{"formula": "tetragonal Al5Zn3Sr2", "sg": "P-4m2, no. 115", "xc": "r²SCAN", "calculated E_gap [eV]": 0.0}
{"formula": "cubic Sc4C3", "sg": "I-43d, no. 220", "case": "ε_biax = -2.4% in the (110) plane", "xc": "TPSS", "calculated E_gap [eV]": 0.3}
{"formula": "tetragonal ordered Ge0.875Si0.125", "sg": "P-4m2, no. 115", "case": "ε_biax = -2.4% in the (001) plane", "xc": "GGA-PBEsol", "remark": "doubtful: the gap is so narrow that the bands may be crossed or inverted", "calculated E_gap [eV]": 0.1}
{"formula": "Zr2WAl2", "sg": "P4/mbm", "case": "on the lattice of Zr2WSi2", "xc": "HSE", "calculated E_gap [eV]": 0.0}
{"formula": "monoclinic W3Se3S2Te", "sg": "Cm, no. 8", "xc": "r2SCAN+rVV10", "calculated E_gap [eV]": 0.9}
{"formula": "SnHfMoS6", "sg": "P3m1", "case": "at 4 GPa", "xc": "rev-vdW-DF2", "calculated E_gap [eV]": 0.0}
{"formula": "rhombohedral InMg2SbO6", "sg": "R3, no. 146", "xc": "optPBE-vdW", "calculated E_gap [eV]": 2.1}
{"formula": "n = 2 Ruddlesden–Popper Ti2Sr3O7", "xc": "DD-RSH-CAM", "calculated E_gap [eV]": 4.6, "measured": "band gap 3.2 eV (layered perovskite)"}
{"formula": "tetragonal germanium tetrabromide", "sg": "I-42m, no. 121", "case": "at 4.5 GPa", "xc": "rVV10", "calculated E_gap [eV]": 1.7}
{"formula": "Na2MnSnTe4", "sg": "P-4", "xc": "HSE", "calculated E_gap [eV]": 1.5}
{"formula": "orthorhombic Ni2SbAsO8", "sg": "Imm2, no. 44", "xc": "mBEEF", "calculated E_gap [eV]": 0.0}
{"formula": "tetragonal ZnNi5Fe2", "sg": "I4/mmm, no. 139", "xc": "LDA", "calculated E_gap [eV]": 0.0}
{"formula": "WO3", "sg": "Pm-3m", "case": "+1.5% shear strain between [110] and [001]", "xc": "HSE", "calculated E_gap [eV]": 1.7, "measured": "unstrained WO3 (P21/c): band gap 2.6 eV"}
{"formula": "trigonal silver aluminum sulfide", "sg": "P3m1, no. 156", "case": "+1.5% [1-100]/[0001] shear strain", "xc": "HSE", "calculated E_gap [eV]": 2.9, "measured": "unstrained AgAlS2 (I-42d): band gap 3.13 eV (single crystal, room-temperature gap)"}
{"formula": "monoclinic ZnInI3", "sg": "C2/m, no. 12", "xc": "HSE", "calculated E_gap [eV]": 3.4}
{"formula": "WZnSi2", "sg": "I-4m2", "xc": "HSE", "calculated E_gap [eV]": 0.0}